| Crystal | Symmetry | System | Theory | Remark | Result | experiment |
|---|---|---|---|---|---|---|
| B2 PbTe | - | - | PBEsol | - | density of states within about 0.2 eV of the Fermi level 0.603 states/eV per atom; mean Fermi velocity 6.131 10⁵ m/s | - |
| orthorhombic SiS2 | Ibam | -1.5% uniaxial strain along [010] | PBE+D3(BJ) | - | volume 23.6 Å³/atom | unstrained SiS2 (Ibam): volume = 24.65 Å³/atom (diffraction) |
| Ag | R-3m, no. 166 | - | PBEsol | - | lattice constant a 2.873 Å; lattice constant c 21.05 Å; density 10.71 g/cm³; mean distance to the nearest neighbour 2.866 Å; shortest distance from Ag to another atom 2.866 Å | Ag (Fm-3m): density = 10.5 g/cm³ (bulk) |
| 1T-TiTe2 | - | under 1 GPa | PBE+D3(BJ) | - | change in volume -2.208 % | - |
| InScS3 | - | sheet | PBEsol | - | electron affinity 5.87 eV | - |
| high cristobalite (SiO2) | - | - | PBE+D2 | - | calculated smallest direct gap 5.394 eV | SiO2 (P42/mnm): optical gap = 8.75 eV (single crystal, 290 K, optical absorption threshold) |
| CaBe3O4 | P-62c, no. 190 | - | HSE06 | - | calculated band gap 5.37 eV | - |
| Ti2N2O | Cmc21 | - | MACE-MPA-0 (machine-learned potential) | - | shear modulus (Hill average) 25.72 GPa; Young's modulus (Hill average) 68.58 GPa; Poisson's ratio (Hill average) 0.333; longitudinal speed of sound in a polycrystal 6.112 km/s; transverse speed of sound in a polycrystal 3.056 km/s; elastic Debye temperature 398.1 K | - |
| InTe2 | P-3m1 | +2% biaxial strain in the (001) plane | PET-MAD-S 1.6 (machine-learned potential) | - | volume 31.4 Å³/atom | - |
| YSc4In2N7 | Cm, no. 8 | - | rSCAN | doubtful | hole mass (harmonic mean over directions) 0.489 m_e | - |
| Pb3HgSnS5 | I4mm, no. 107 | under 1 GPa | vdW-DF-cx | - | volume 24.7 Å³/atom | - |
| ReSTe | R3m, no. 160 | - | r2SCAN+D3(BJ) | - | energy of formation -0.09 eV/atom | - |
| CuCoNi2Al4 | Pmmm, no. 47 | uniaxially strained by +2% along [010] | PET-OMat-S (machine-learned potential) | - | energy relative to the unstrained cell 1.123 meV/atom; uniaxial stress, positive in tension 1.401 GPa | - |
| CdBa2Ca2Pd3O8 | P4/mmm, no. 123 | - | PBEsol | - | volume 15.7 Å³/atom | - |
| SbGaSe2Te | R3m, no. 160 | - | PBE+D3(BJ) | - | volume 25.6 Å³/atom | - |
| PdAuSn8 | C222, no. 21 | uniaxially strained by +1.6% along [010] | r2SCAN | - | volume 24.9 Å³/atom | - |
| LiBiH6 | R-3 | - | PET-MAD-S 1.6 (machine-learned potential) | - | energy of formation 0.52 eV/atom | - |
| Co2Al13Sn | Amm2 | - | PET-OMat-S (machine-learned potential) | - | volume 16.1 Å³/atom | - |
| Y2BiO2 | I4/mmm, no. 139 | biaxially strained by -0.75% in the (001) plane | LDA | - | lowest optical phonon at the zone centre (negative if imaginary) 66.36 cm⁻¹ | - |
| wurtzite CuCl | P63mc | -1% uniaxial strain along [11-20] | GFN1-xTB (tight binding) | - | volume 20.9 Å³/atom | unstrained CuCl (P63mc): volume = 21.25 Å³/atom (diffraction) |
| AlTaO4 | Cmc2_1, no. 36 | constrained to the ScTaO4 lattice | PBE | doubtful: the result may have an error that comes from the set-up or the analysis | mean distance from the Al site to its 7 nearest neighbours 2.287 Å | - |
| NiSi2 | Fm-3m | -1.5% biaxial strain in the (111) plane | r2SCAN | - | density of states at the Fermi level 0.269 states/eV per atom; mean Fermi velocity 6.418 10⁵ m/s; energy relative to the unstrained cell 6.413 meV/atom; mean in-plane stress, positive in tension -5.347 GPa | - |
| GeBiGa3Te7 | P3m1, no. 156 | (0001) in-plane biaxial strain of +1.5%, no out-of-plane cell relaxation | rVV10 | doubtful: the average over energy may be far from the value at the Fermi level itself, and can even change the other way | density of states within about 0.4 eV of the Fermi level 0.478 states/eV per atom | - |
| CsSnBrCl2 perovskite | P4/mmm, no. 123 | - | PBE | - | energy of formation -1.44 eV/atom | - |
| KLuS2 | R-3m, no. 166 | - | PBE | - | elastic constant C33 79.79 GPa; elastic constant C44 26.93 GPa | - |
| 2H-Ge | - | biaxially strained by -1.2% in the (0001) plane | GFN1-xTB (tight binding) | - | energy relative to the unstrained cell 3.430 meV/atom; mean in-plane stress, positive in tension -1.859 GPa | - |
| ScCu2AlO4 | C2/m, no. 12 | - | LDA | doubtful: it includes the strain energy of another functional's geometry | energy of formation -2.44 eV/atom | - |
| Cs2Pb2F3I3 | Pmm2, no. 25 | - | PBEsol | doubtful: it includes the strain energy of another functional's geometry | energy of formation -1.73 eV/atom | - |
| zincblende GaP | - | - | LDA | - | volume 19.9 Å³/atom | volume = 20.24 Å³/atom (diffraction) |
| ZrTiS4 | P2_1/m, no. 11 | - | B3LYP | - | calculated band gap 1.93 eV | - |
| AsTe | Fm-3m, no. 225 | biaxially strained by -0.5% in the (001) plane | rev-vdW-DF2 | - | lowest optical phonon at the zone centre (negative if imaginary) 135.4 cm⁻¹ | - |
| anatase TiO2 | I41/amd | +2.4% biaxial strain in the (001) plane | PBE | - | energy relative to the unstrained cell 10.74 meV/atom; mean in-plane stress, positive in tension 6.349 GPa | - |